[HSE06+D3] Cs3Cu2I5 (Pnma): computed direct band gap = 3.98 eV; vs observed: optical gap = 4.25 eV (as the lowest-energy peak, at 10 K, by photoluminescence excitation spectroscopy, on a single crystal)
[DFT-PBEsol] GdB6 (Pm-3m): heat of formation = -0.46 eV/atom
[optB86b-vdW] orthorhombic GeS (Pnma): a = 10.517 Å, lattice constant b = 3.676 Å, c-axis length = 4.284 Å; vs observed: a = 10.47, b = 3.64, c = 4.3 Å (295 K, on the paper's own axes)
[optB88-vdW] CsCl-type TlCl: volume per atom = 28.3 Å³ per atom; vs observed: volume = 29.68 Å³/atom (diffraction)
[r²SCANh] scheelite-type CaMoO4: bulk modulus B_0 = 86 GPa; vs observed: bulk modulus = 81.5 GPa (single crystal, 298 K, Reuss value from single-crystal elastic constants)
[hybrid DFT (HSE06)] GaNb4S8 (F-43m): spin moment at the Nb site = 0.10 μB
[HSE06+D3] BaMn2P2 (I4/mmm): bulk modulus B_0 = 59 GPa
[PBE+D3] Nd3Te4 (I-43d) (remark: 4f moments left out): magnetic moment = 0.00 Bohr magnetons per atom